Simulation summary

GGA-PBEsol gives the (010) surface of strontium orthogermanate (Sr2GeO4) (Fddd, orthorhombic) (film 5.2 angstroms in thickness) an electron affinity of 2.6 eV.

LDA predicts that VMoC (P3m1, trigonal) has a density of states within about 0.4 eV of the Fermi level of 0.501 states/eV per atom.

HISS gives the (100) surface of K3OBr (P4/mbm, tetragonal) (film 18.2 angstroms in thickness) a theoretical smallest direct gap of 1.981 eV.

Experimentally, Ba5Ta4O15 (P-3m1) has a band gap of 4.06 eV (undoped). r2SCAN+rVV10 predicts that hexagonal perovskite Ba5Ta4O15 has a theoretical widest gap near the Fermi level of 3.593 eV and a theoretical gap between filled and empty levels of 3.593 eV.

LDA predicts that the (11-20) surface of Y2SnC (R-3m, rhombohedral) (film 5.4 angstroms in thickness) (remark: doubtful: it includes the strain energy of another functional's geometry) has a surface energy of 1.5 J/m².

LDA gives Al-site Pb (PbAl) in CrAlF6 (R-3, rhombohedral) (1 out of 4) a net spin moment of the cell of 11 μB and a largest spin moment on one atom of 2.927 μB.

r2SCAN+SOC gives the (010) surface of Hf5Zn (Cmmm, orthorhombic) (film 19.4 angstroms in thickness) (remark: doubtful: it includes the strain energy of another functional's geometry) a surface energy of 2.1 J/m².

As measured, bulk CsBr (Pm-3m) has a band gap of 7.3 eV. HSE predicts that the (11-20) surface of cesium bromide (CsBr) (P6_3/mmc, hexagonal) (film 12.4 angstroms in thickness) has a theoretical smallest direct gap of 4.658 eV.